Simulation summary

Within DFT-r2SCAN, the (102) face of orthorhombic TlCaSr in Pnma is found to have a surface energy σ of 0.58 J m-2.
orthorhombic Bi3Ba2 in Immm was studied in DFT-PBEsol, where its formation energy equals -0.82 eV/atom.
The (010) surface of RuNbO4 in Cmmm was studied in DFT-r2SCAN, where its surface energy σ equals 0.88 J m-2.
tetragonal Au2YSi2 in I4/mmm was studied in r²SCAN, with independent particles, where its film k at 193 nm equals 1.88, its film refractive index at 193 nm equals 1.43 and its thickness for OD 3 at 193 nm equals 58 nm.
Cd2ZnSe2S in Cmc21 was studied in DFT-HSE06, where its formation energy equals -0.81 eV/atom.
spinel SnInCuS4 in Imma was studied in Boltzmann equation in r²SCAN+rVV10, where its fractional contribution of intermode tunnelling to κph at T = 300 K from the phonon Boltzmann equation in r2SCAN equals 4.26 %, its highest-to-lowest directional ratio of lattice thermal conductivity κl at 300 K obtained by solving the BTE with r2SCAN force constants equals 1.27, its smallest principal value of the lattice thermal conductivity tensor at 300 K from the Boltzmann transport equation with r²SCAN equals 4.32 W/m·K, its average phonon linewidth-to-frequency ratio at 300 K from the Boltzmann transport equation with r2SCAN equals 2.30 %, its average lattice thermal conductivity at 300 K from the Boltzmann transport equation with r2SCAN equals 4.98 W/m·K and its average lattice thermal conductivity at 300 K for a grain size of 20 nm (r2SCAN+rVV10) equals 1.5 W/m·K.
Within r²SCAN+rVV10, at 300 K with vibrations, cubic MgLa3O in Pm-3m is found to have a V(300 K) from r2SCAN with phonon contributions of 26.82 A^3/atom.
Within DFT-r2SCAN, C14 Laves phase BaNa2 is found to have an unscreened plasma frequency ωp from the r²SCAN functional of 2.17 eV, a phonon contribution to the electrical resistivity at 77 K (Ziman formula) of 8.35 μΩ cm, a Drude relaxation time at 300 K (r2SCAN) of 27.7 fs, a phonon-limited temperature coefficient of resistivity α (r2SCAN, 300 K) of 0.341 % per K, a resistivity ratio of the least conductive to the most conductive direction at the r2SCAN level of 1.81 and a r2SCAN electron-phonon resistivity at 300 K in the lowest-resistivity direction of 31.88 μΩ cm.
The (041) face of orthorhombic WTaB in Cmcm was studied in DFT-r2SCAN, where its electron work function equals 5.06 eV.
Within derived from AMSET without the carriers' screening of phonons (r²SCAN's bands fitted to HSE06's, with spin-orbit coupling), and from the phonons' Boltzmann equation (r²SCAN+rVV10), tetragonal Al2GeTe in I-42d is found to have a dimensionless figure of merit at 600 K, optimized over hole concentration, with the phonon thermal conductivity scaled from 300 K of 0.138.
Within DFT-r2SCAN, skutterudite Ir2Sn3Te3 in R-3 is found to have a shear modulus G of 58 GPa and a Young modulus of 144 GPa.
orthorhombic Ru2CaC2 in Fddd was studied in DFT-r2SCAN, where its formation energy equals -0.14 eV/atom.
α-PtNa2O3 was studied in HSE06, with r²SCAN's spin-orbit correction, where its computed absorber energy bandgap (Eg) in the photodiode equals 3.19 eV.
Within r²SCAN+U, cubic pyrochlore yttrium pyrogermanate is found to have a static k value of 16.7.
Within phonons alone in PBEsol, at 300 K, orthorhombic TlZr3O in Cmcm is found to have an electron λ_mfp(300 K) of 4.0 nm.
The (103) face of tetragonal RuTa2 in I4/mmm was studied in DFT-r2SCAN, where its surface energy σ equals 2.49 J m-2.
PaSc in P-6m2 was studied in r²SCAN+rVV10, where its V/N equals 23.8 A^3/atom.
monoclinic RuNi2Ca4C5 in C2 (spin-orbit: if heavy) was studied in DFT-r2SCAN, where its r2SCAN resistivity of a square wire of width 8 nm at 300 K, including any spin-orbit correction equals 38.0 μΩ cm.
tetragonal Co4Sc4Ge7 in I4/mmm was studied in DFT-r2SCAN, where its mean imaginary relative permittivity ε″ due to interband transitions in the 800–2500 nm range equals 37.0, its volume-normalized absorption cross-section of a small spherical particle in water, averaged over λ = 700–1350 nm equals 6.3 μm² per μm³ and its volume-normalized absorption cross-section of a small spherical particle in water, averaged over λ = 400–700 nm equals 14.0 μm² per μm³.
Within DFT-r2SCAN, tetragonal ZnNi2Sc2 in P4/mbm is found to have a shear modulus G of 33 GPa and a Young modulus of 90 GPa.
The (301) face of tetragonal Tl2Pt in I4/mcm was studied in DFT-r2SCAN (remark: perhaps lowered by a distortion), where its surface energy σ equals 0.44 J m-2.
Within DFT-r2SCAN, cubic ordered Mg0.25Cd0.75Se in P-43m is found to have a bulk elastic modulus of 51 GPa.
The (121) surface of Ag2MnSiS4 in I-4 was studied in DFT-r2SCAN, where its surface energy σ equals 0.54 J m-2.
rhombohedral ordered HoTe0.2S0.8 in R-3m was studied in r²SCAN+rVV10 (remark: 4f moments left out), where its magnetic moment equals 0.00 Bohr magnetons per atom.
Within AMSET without the carriers' screening of phonons (r²SCAN's bands fitted to HSE06's, with spin-orbit coupling), orthorhombic tin selenide (SnSe) in Pnma is found to have an AMSET electron drift mobility at T = 600 K of 136 cm2/V·s, an AMSET-predicted Seebeck coefficient α at 600 K for 10¹⁹ cm⁻³ electron doping of -281 μV K⁻¹, an AMSET electron mobility along the second-best axis at 600 K of 123 cm2/V·s, a polar optical phonon scattering rate of electrons in the pure crystal at 600 K of 67.0 per ps, a POP share of the total electron scattering rate at 600 K (pure crystal) of 90 % and a σ (AMSET, ne = 10¹⁹ cm⁻³, T = 600 K) of 194 S/cm.
The (100) surface of spinel MnFe2O4 in Fd-3m was studied in r²SCAN+U (remark: may be polar), where its surface energy σ equals 1.49 J m-2.
NiAs-type MgTe in P63/mmc was studied in r²SCAN+rVV10, where its computed minimum direct band gap equals 2.79 eV. Measurements on MgTe (F-43m) find a band gap of 3.5 eV (quoted in the Experimental column of Table 1).
trigonal Al6CuRu5 in P-3m1 was studied in DFT-r2SCAN, where its computed VBM–CBM gap equals 0.00 eV.
orthorhombic Ni2Nd3Ge2 in Pbcm was studied in DFT-r2SCAN, where its shear modulus G equals 34 GPa and its Young modulus equals 90 GPa.
Within r²SCAN+rVV10, monoclinic TlCsSiSe3 in C2/m is found to have an interband spacing to the next-higher band at the electron band edge of 1.23 eV, a smallest separation ΔE_min to the next band for near-edge hole states of 0.11 eV, a mh* along the lightest direction of 0.89 m_e, a mh* along the heaviest direction of 3.81 m_e, an abs(Ev↑ − Ev↓) of 0.00 eV and a splitting between the top two valence bands at the VBM of 0.26 eV.
monoclinic thallium(I) trithiocarbonate (Tl2CS3) in C2/c was studied in HSEsol, where its V/N equals 25.3 A^3/atom.
tetragonal Ni2HfSi3 in I4/mmm was studied in DFT-r2SCAN, where its Δω = ω(compressed) − ω0 of the highest Raman-active mode at 1% linear compression equals 33.9 cm-1.